Sr5CaAg4Li2 (C2/m) | r²SCAN (remark: without LO-TO splitting) | top zone-centre optical mode 276 cm-1
Mg2Sc2MoWO8 (C2/m), at 15 GPa | r²SCAN (remark: not the ground state) | maximum site-projected spin moment 1.402 Bohr magnetons
triclinic Au2Tl2I3Br5 (P1), -1.5% biaxial strain parallel to (001) | DD-r²SCANH | theoretical band gap 1.21 eV
tetragonal HfTaInAl (P4mm) | WC+SOC | average DOS within approximately ±0.2 eV of the Fermi level 0.505 states/eV per atom
trigonal V2Os (P-3m1), with the lattice vectors of Nb2Os | HSE (remark: without LO-TO splitting) | top zone-centre optical mode 235 cm-1
orthorhombic WRhO4 (Cmmm) | PBEsol+DMFT | largest long-lived d-shell local moment in the paramagnetic state 0.033 Bohr magnetons | maximum equal-time d-shell moment 1.072 Bohr magnetons | quasiparticle mass renormalization 1.025
SrAuAs (P-6m2) | r²SCAN | ΔHf -1.06 eV per atom
MgCd3Zn3Se7 (R3m) | GGA-PBEsol | ΔHf -0.68 eV per atom
Mo4GaC2As (P-6m2) | optB88-vdW | volume 13.6 Å^3/atom
tetragonal WMo2 (P4/mmm), with the lattice vectors of TaMo2 | rMS-RPBEl | theoretical band gap 0.00 eV
rhombohedral Co4P4Se3S (R3) | LDA+U | aggregate shear-wave velocity VS 4.485 km/s | Debye characteristic temperature from elastic data 619.4 K
tetragonal AgGaSe2 (P-4m2) | SevenNet-l3i5 (machine-learned potential) (remark: without LO-TO splitting) | top zone-centre optical mode 239 cm-1; vs lab value: AgGaSe2 (I-42d): highest zone-centre phonon = 252.1 cm⁻¹ (polarised infrared spectroscopy)
orthorhombic MgZnSnO4 (Imma) | r²SCAN+D3(BJ) (remark: doubtful: it includes the strain energy of another functional's geometry) | ΔHf -2.17 eV per atom
WTi2O6 (C2) | GGA-PBEsol | longitudinal sound velocity vl (polycrystalline) 4.975 km/s | aggregate shear-wave velocity VS 1.644 km/s | Debye characteristic temperature from elastic data 202.6 K
tetragonal SrCaB4C4 (I422) | GGA-PBEsol | average electron effective mass 0.67 mₑ
MgCdZn3Se5 (R3m) | r²SCAN | average electron effective mass 0.13 mₑ